| compound | symmetry | case | experiment | method | remark | result |
|---|---|---|---|---|---|---|
| Sr3In | P4/mmm | - | - | vdW-DF2 | - | volume 44.1 Å³/atom |
| ScAlPAs | R3m | -1% equibiaxial strain in (11-20) | - | HSE06 hybrid DFT | - | theoretical band gap 1.54 eV |
| alpha-silicon nitride | - | +6.75% [0001]/[11-20] shear strain | unstrained Si3N4 (P31c): optical gap 5.6 eV (powder, diffuse reflectance edge) | GW (G₀W₀@r2SCAN) | - | theoretical smallest direct gap 6.420 eV |
| zinc blende ZnS | - | +6.75% [110]/[001] shear strain | unstrained ZnS (cubic, F-43m): electronic permittivity 5.13; unstrained ZnS (zincblende, F-43m): refractive index 2.3 | BLYP+D3(BJ) | - | lowest optical phonon at the zone centre (negative if imaginary) 274.2 cm⁻¹; mean electronic relative permittivity 5.925; long-wavelength refractive index (mean over directions) 2.434 |
| MgZn2Se3 | P3m1 | - | - | HSE06 hybrid DFT | doubtful: it includes the strain energy of another functional's geometry | energy of formation -1.04 eV/atom |
| BeZnTe2 | Pmn2_1 | uniaxial strain ε = -2.4% along [001] | - | DFT (PBEsol) | - | static permittivity 10.0 |
| Be2Zn3S5 | R3m | - | - | r2SCAN meta-GGA | - | volume 17.5 Å³/atom |
| ordered Nb0.5Ta1.5Si | Fmm2 | - | - | r2SCAN meta-GGA | - | electron-phonon coupling constant λ 0.374; electrons' mean free path at 300 K 4.846 nm |
| Rb2LiAsF6 | Fm-3m | - | - | r2SCAN meta-GGA | - | density 4.177 g/cm³; mean distance to the nearest neighbour 2.248 Å; lattice constant a 8.355 Å; mean distance from the Li site to its 6 nearest neighbours 2.111 Å |
| Si | C2/m | - | Si (Fd-3m): volume 20.02 Å³/atom (298 K, diffraction) | DFT-LDA | - | volume 20.3 Å³/atom |
| NaLaTe2 | R-3m | - | - | PET-OMat-S (machine-learned potential) | - | volume 35.2 Å³/atom |
| Mo2Ag2Cu | I4mm | pressure: 12 GPa | - | DFT (PBEsol) | - | density of states within about 0.2 eV of the Fermi level 0.645 states/eV per atom |
| CaMgZn2Al | I-4m2 | - | - | PET-OMat-S (machine-learned potential) | - | elastic constant C11 48.75 GPa; elastic constant C12 52.38 GPa; elastic constant C13 38.72 GPa; elastic constant C33 68.98 GPa; elastic constant C44 29.30 GPa |
| InRu2Al3 | P4/mmm | - | - | PET-OMAD-S (machine-learned potential) | doubtful: it relaxed to a cell whose proportions differ from the given one's by over 8% | lowest optical phonon at the zone centre (negative if imaginary) 59.48 cm⁻¹ |
| SrCa5P3At3 | Cm | - | - | r2SCAN meta-GGA | - | lowest optical phonon at the zone centre (negative if imaginary) 47.80 cm⁻¹; mean electronic relative permittivity 5.675; long-wavelength refractive index (mean over directions) 2.382 |
| BaSrZnWO6 | F-43m | - | - | HSE06 hybrid DFT | - | lowest optical phonon at the zone centre (negative if imaginary) -73.49 cm⁻¹ |
| CaMg2S3 | P-3m1 | - | - | MACE-MPA-0+D3(BJ) (machine-learned potential) | - | volume 18.7 Å³/atom |
| Co2WSi2 | Fmmm | - | - | PBEsol+DMFT | - | largest lasting moment of a d shell in the paramagnet 0.152 μB; largest instantaneous moment of a d shell 1.327 μB; mass enhancement of the quasiparticles 1.220 |
| SrLaBiS | R3m | - | - | HSE06 hybrid DFT | - | theoretical smallest direct gap 1.002 eV |
| Zn3InAlSeS5 | R3 | - | - | optB88-vdW | - | volume 22.7 Å³/atom |
| Cs2KRbAu2P2 | Pm | at 8 GPa | - | mBJ | - | theoretical smallest direct gap 1.276 eV |
| ordered Hg0.75Zn0.25Te | Pm | uniaxial strain ε = -1.2% along [100] | - | DFT (PBEsol) | - | volume 32.6 Å³/atom |
| Zr3Te2Se | R32 | - | - | optB88-vdW | - | energy of formation -1.07 eV/atom |
| pyrochlore calcium pyrotantalate | - | pressure: 7.5 GPa | Ca2Ta2O7 (Fd-3m) at ambient pressure: volume 12.67 Å³/atom (diffraction) | PET-OMat-S (machine-learned potential) | - | volume 12.7 Å³/atom |